DFT-PBEsol run on CuGaPCl in R3m, under uniaxial strain of +1.5% in the [0001] direction finished: E_strained − E_unstrained = 1.171 meV/atom, uniaxial stress (tension positive) = 1.355 GPa
DFT-PBE run on Mg₂SrSn₂S₅ in I4/mmm finished: calculated minimum direct energy gap = 0.260 eV
DFT-PBE run on Li₂TaVO₆ in R3 finished: crystallographic density D_x = 5.504 g/cm^3, average nearest-neighbor distance = 1.860 Å, cell parameter a = 5.104 Å, c-axis lattice parameter = 13.71 Å, V-site bond length averaged over the 6 nearest neighbours = 1.929 Å
DFT-PBEsol run on B-Ta₂O₅ in C2/c finished: electron effective mass m* = 1.81 m0
DFT-PBE run on cubic InAs in F4̄3m finished: cell parameter a = 6.190 Å, crystallographic density D_x = 5.314 g/cm^3, average nearest-neighbor distance = 2.680 Å, minimum distance from As to its nearest neighbors = 2.680 Å, maximum distance from As to its first-shell neighbors = 2.680 Å; vs expt.: a = 6.058 Å (cubic), density 5.667 g/cm³ (zincblende)
GFN1-xTB (tight binding) run on Al3InP4 in P-43m, +1% biaxial strain in the (001) plane, other dimensions held (remark: without LO-TO splitting) finished: highest optical phonon frequency at Γ = 346 cm⁻¹
GW (G0W0@PBE) run on K3Cl2I in P-6m2 finished: calculated band gap E_g = 5.7 eV
RPBE run on VMnZn in Ama2 finished: electronic DOS in a window of about ±0.4 eV centered on the Fermi energy = 0.914 states/eV per atom
PET-OMat-S (machine-learned potential) run on Ca2TiVO6 in P4/mmm (remark: without LO-TO splitting) finished: highest optical phonon frequency at Γ = 725 cm⁻¹
PET-OMAD-S (machine-learned potential) run on Sc₆FeSb₂ in P6̄2m finished: V/N = 21 Å³/atom; vs expt.: volume 21.81 Å³/atom (diffraction)
DFT-PBEsol run on CoAl in Cm, biaxially strained by +1% in the (010) plane finished: calculated band gap E_g = 0.0 eV; vs expt.: unstrained CoAl (Pm-3m): band gap 0 eV (metallic, no gap)
DFT-PBE run on HfZr₃S₈ in Pm finished: V/N = 21 Å³/atom
PBE+D3(BJ) run on FePSe3 in R-3, -3.6% biaxial strain in the (0001) plane, other dimensions held (remark: doubtful) finished: average nearest-neighbor distance = 2.262 Å, minimum distance from P to its nearest neighbors = 2.155 Å, maximum distance from P to its first-shell neighbors = 2.271 Å
DFT (r2SCAN) run on hexagonal CdSe finished: formation energy from the elements = -0.8 eV/atom; vs expt.: formation enthalpy -32.6 kcal/mol, or -0.707 eV/atom (300 K)
GLLB-SC run on InGaAl₂Se₆ in Cm, biaxially strained by -1.2% in the (001) plane (remark: doubtful) finished: reciprocal of the direction-averaged inverse hole effective mass = 0.739 m0
DFT (LDA) run on Ni₂Ge in P6₃/mmc finished: electronic DOS in a window of about ±0.2 eV centered on the Fermi energy = 0.576 states/eV per atom